DFT results

Si3C (P-4m2) by r²SCAN -> bulk modulus K 131 GPa
Sr2ZnAl7 (P4mm), spin-orbit: if heavy by r²SCAN -> ρ(300 K) for 8 nm × 8 nm wire (r2SCAN, SOC-corrected where applicable) 32.9 μΩ-cm
BaCa2MgSi2O8 (P-3), (01-12) surface by r²SCAN -> γ_surf 1.14 J/m^2
ordered In0.125Ga0.875As (F-43m) by Boltzmann equation in r2SCAN+rVV10 -> κph anisotropy ratio (max/min, 300 K, r2SCAN-BTE) 1.00, minimum over directions of the lattice thermal conductivity κl at 300 K from r2SCAN Boltzmann transport 25.20 W/m-K, r2SCAN Boltzmann-equation mean phonon linewidth relative to frequency at 300 K 0.57 %, average lattice thermal conductivity at 300 K (r2SCAN+rVV10) 25.2 W/m-K
Pd4As (P-42_1c) by r²SCAN -> formation enthalpy -0.30 eV per atom
NiGaCrO4(112) surface (P4_122) by r2SCAN+U -> γ_surf 1.98 J/m^2
Pd3Bi2S2 (I2_13) by r2SCAN, for the best-conducting or the mean polarisation (remark: above a zero of ε1 at 0.67 eV that is too damped to count) -> lowest plasmon excitation energy (polarization-averaged or polarized along the best-conducting direction) 18.43 eV
Sr2SiS4 (P2_1/m) by r2SCAN+rVV10 -> theoretical density 3.26 g/cm^3, E_hull (compound itself excluded from the hull) -65 meV/atom, E_coh 4.83 eV per atom [measured: density 3.23 g/cm³ (monoclinic, X-ray density)]
Sn3WO6 (C2/c) by DD-RSH-CAM with spin-orbit coupling -> theoretical Eg 3.27 eV
Hf3O3N2 (Cmcm) by r²SCAN -> maximum directional lattice thermal conductivity at 300 K from the Boltzmann transport equation with r2SCAN 17.62 W/m-K
Sr2Rh12Sn7 (P-6) by GGA-PBEsol -> formation enthalpy -0.43 eV per atom
ZnInPS (R3m), (01-18) surface by r²SCAN -> γ_surf 0.58 J/m^2
Y4Zn3Ga (Pmm2) by r²SCAN -> formation enthalpy -0.45 eV per atom
MnBrF (Pmmn), (001) surface by r²SCAN -> γ_surf 0.03 J/m^2
Mg2GeO4 (Fd-3m) by HSE06, on the structure from r2SCAN -> high-frequency dielectric constant (HSE06) 3.10
SrNb4O6 (P4/mmm) by r²SCAN -> width of the hyperbolic energy window 0.10 eV, chroma 11, CIE L* 71, a* -3, CIE b* 11, smallest principal plasma frequency ħω_p 0.62 eV
Bi3AlO6 (Cmc2_1) by r2SCANh -> optical permittivity ε_opt 5.01, lowest optical phonon frequency at Γ -102 cm-1, highest phonon frequency at Γ with the non-analytical term correction 817 cm-1
Y3GaO6 (Cmc2_1) by HSE06 with independent particles -> HSE06 Abbe number 48.9, independent-particle optical dielectric constant from the HSE06 band structure 3.49
CaAg2Au4 (I4/mmm) by the Boltzmann equation for a metal (on r2SCAN's electron-phonon coupling, with PBEsol's spin-orbit correction) -> r2SCAN electron mean free path at 300 K, including any spin-orbit correction 12.0 nm, phonon contribution to the electrical resistivity at 300 K at the r2SCAN level, with any spin-orbit coupling (SOC) correction included 12.77 μΩ-cm, ρ(300 K) for 8 nm × 8 nm wire (r2SCAN, SOC-corrected where applicable) 29.0 μΩ-cm, electron momentum relaxation time at 300 K (Drude model) 12.3 fs, maximum-to-minimum directional resistivity ratio from r2SCAN with any spin-orbit coupling correction 1.31, lowest principal value of ρe-ph at 300 K from r2SCAN with any correction for spin-orbit interaction 11.76 μΩ-cm
Sc2GeSe (I41/amd), (101) surface by r²SCAN -> work function φ 3.70 eV
Y4As3 (R-3m) by r2SCAN+rVV10 -> theoretical Eg 0.00 eV
Ba3IrO6 (C2/m) by r²SCAN -> theoretical density 6.91 g/cm^3, E_hull (compound itself excluded from the hull) -8 meV/atom, E_coh 5.24 eV per atom
TiSn2O4 (P4_2/mbc) by r2SCAN, of the electrons alone, at long wavelengths -> birefringence 0.053, refractive index (RI) 2.546
lithium aluminum telluride (I-42d) by Boltzmann equation in r2SCAN -> wave-like tunneling fraction of the lattice thermal conductivity at 300 K from the Boltzmann transport equation with r2SCAN 1.32 %, κph anisotropy ratio (max/min, 300 K, r2SCAN-BTE) 1.34, minimum over directions of the lattice thermal conductivity κl at 300 K from r2SCAN Boltzmann transport 6.39 W/m-K, r2SCAN Boltzmann-equation mean phonon linewidth relative to frequency at 300 K 1.13 %, Tr(κL)/3 (r2SCAN, T = 300 K) 7.1 W/m-K
Ba2In2O5 (Ima2) by ensemble Monte Carlo (on r2SCAN's valleys corrected by HSE06) (remark: still rising where the simulation ends) -> peak electron drift velocity 2.18 10⁷ cm/s
Ge2Te3 (C2), scheme: MBD-FI, parts: layers by HSE06 without dispersion (on r2SCAN's structures) -> HSE06 exfoliation energy without dispersion correction 1.8 meV/Å²
Y2Ni(001) surface (Pnma), spin polarisation off by r²SCAN -> work function φ 2.64 eV
CdAlBiTe (R3m) by B3LYP -> theoretical Eg 0.56 eV
Sm2Pt3Ga5 (Ibam) by isotropic Eliashberg theory in r2SCAN -> r2SCAN superconducting transition temperature from isotropic Eliashberg theory 1.6 K
cubic perovskite SrFeO3 (Pm-3m) by HSE -> theoretical Eg 0.00 eV [measured: SrFeO3 (Pm-3m): band gap 0.0 eV (film, ellipsometry)]
Fe6RhSi(111) surface (P4/mmm) by r²SCAN -> γ_surf 2.37 J/m^2
CeIrPt2B (P4mm) by r²SCAN -> theoretical Eg 0.00 eV